DFT results

Crystal  Symmetry  Case  Functional  Remark  Result  experiment
AuCuSn2  P-3m1  (11-20) surface, 4.2 Å film  DFT-PBEsol  -  work function Φ 4.5 eV  -
cubic MgLaAuAl(110) slab  F4̄3m  12.7 Å thick film  DFT-PBE  -  average distance from each atom to its closest neighbor 2.982 Å; film thickness t from the outermost nuclear positions 10.86 Å; minimum nearest-neighbour distance 2.943 Å  -
orthorhombic Ca₂AgGa(010) slab  Amm2  6.1 Å thick film  PET-OMat-S (machine-learned potential)  -  surface energy γ 0.6 J/m2  -
CsCl-type CsI  Pm-3m  (110) surface, 15.9 Å film  DFT-PBE  doubtful: it includes the strain energy of another functional's geometry  surface energy γ 0.1 J/m2  -
Ba3SrSi4N8  Cm  -  revPBE+D3(BJ)  -  harmonic mean of the directional hole effective masses 0.808 m0  -
trigonal Mg₂Cd₂Se₃Te(112̄0) slab  P3m1  8.8 Å thick film  RPBE  -  theoretical minimum direct band gap 2.146 eV  -
orthorhombic AuGa(001) slab  Pnma  12.9 Å thick film  PBE+D4  doubtful  N(E) within ~0.2 eV of EF 0.321 states/eV per atom  -
orthorhombic indium(I) bromide(010) slab  Cmcm  12.1 Å thick film  DFT-HSE06  -  theoretical band gap 1.6 eV  InBr (Cmcm): band gap 2.13 eV (an indirect exciton gap, at 2 K, by wavelength-modulated absorption, on a single crystal)
rhombohedral Fe₂Ni₂AsP(112̄0) slab  R3̄m  3.7 Å thick film  DFT-PBEsol  -  theoretical band gap 0.0 eV  -
LuAu2In  Fm-3m  Pb substituting for In, 1 in 8  AM05  -  N(E) within ~0.4 eV of EF 0.356 states/eV per atom  -
TiSi2O6  C222  neutral O vacancy (next to 2 Si), 36-atom cell, from the pure elements  DFT-r2SCAN  doubtful: it includes the strain energy of another functional's geometry  defect formation enthalpy ΔHf 6.0 eV  -
orthorhombic LaSO(110) slab  Cmce  8.0 Å thick film  SevenNet-0 (machine-learned potential)  -  surface energy γ 0.7 J/m2  -